Simulation summary

When Ag2Se in I4/mmm (+1% biaxial strain in the (001) plane, other dimensions held) is calculated with PET-OMat-S (machine-learned potential), the lowest ω_opt(Γ) (< 0 if imaginary) is 13.64 cm-1.

We ran PBE+D3(BJ) on K2CaH2Cl2 in P4/mmm and found that its lowest ω_opt(Γ) (< 0 if imaginary) is 52.40 cm-1.

We ran WC on tetragonal TaRu2Co in P4/mmm and found that its DOS within ~0.2 eV of EF is 1.086 states/eV per atom and its ⟨vF⟩ is 3.982 10⁵ m/s.

We ran optB86b-vdW on orthorhombic WGe2SiO8 in Cmm2 (remark: doubtful: it includes the strain energy of another functional's geometry) and found that its ΔEf is -2.0 eV/atom.

We ran DFT (PBE) on monoclinic Au4Pb2P3Sb in Cm (+1% uniaxial strain along [100]) and found that its DOS within ~0.2 eV of EF is 0.335 states/eV per atom.

We ran SevenNet-l3i5 (machine-learned potential) on Ge7Si3 in R3m (+0.5% biaxial strain in the (11-20) plane) and found that its strain energy Es is 0.445 meV atom⁻¹ and its half-trace of the in-plane stress tensor (compression negative) is 0.627 GPa.

We ran DFT (PBE) on D022 TiAl3 in I4/mmm (remark: without LO-TO splitting) and found that its highest optical phonon frequency at Γ is 342 cm-1.

When monoclinic Zn2Sn2GeO8 in C2/m is calculated with PBE0@PBE, the calculated energy band gap is 3.7 eV.

We ran r2SCAN meta-GGA on rhombohedral Sc2LaAlO6 in R3 and found that its lowest ω_opt(Γ) (< 0 if imaginary) is 80.12 cm-1.

We ran DFT (PBEsol) on alpha-Si3N4 (-1.5% uniaxial strain along [11-20], other dimensions held) and found that its calculated minimum direct energy gap is 4.673 eV. Experiment gives unstrained Si3N4 (P31c) an optical gap of 5.6 eV (powder, diffuse reflectance edge).

We ran DFT (PBE) on orthorhombic MnFe2Co2Ni7 in Pmmm (-3% biaxial strain in the (001) plane) and found that its unit-cell edge length a is 3.425 Å, its lattice constant b is 3.483 Å, its lattice parameter c is 10.95 Å, its volumetric mass density is 8.836 g/cm^3, its ⟨dNN⟩ is 2.443 Å and its shortest center-to-vertex distance in the Fe coordination polyhedron is 2.443 Å.

When monoclinic TaMo2WAs6 in Cm (+3% uniaxial strain along [010]) is calculated with PET-MAD-S 1.6 (machine-learned potential), the mean atomic volume is 18 Å3/atom.

When cubic RbKPtI6 in F-43m (+1.5% uniaxial strain along [111]) is calculated with MACE-MPA-0 (machine-learned potential), the mean atomic volume is 43 Å3/atom.

When zinc-blende SiGe in F-43m is calculated with DFT (PBEsol), the mean atomic volume is 21 Å3/atom.

When CsNa2CoF5 in P4/mbm is calculated with PBE+U, the unit-cell edge length a is 6.993 Å and the lattice parameter c is 6.059 Å.

When tetragonal HfZr2TiSe8 in I-42m is calculated with PBEsol+U, the hole conductivity effective mass (directional harmonic mean) is 0.323 m_e.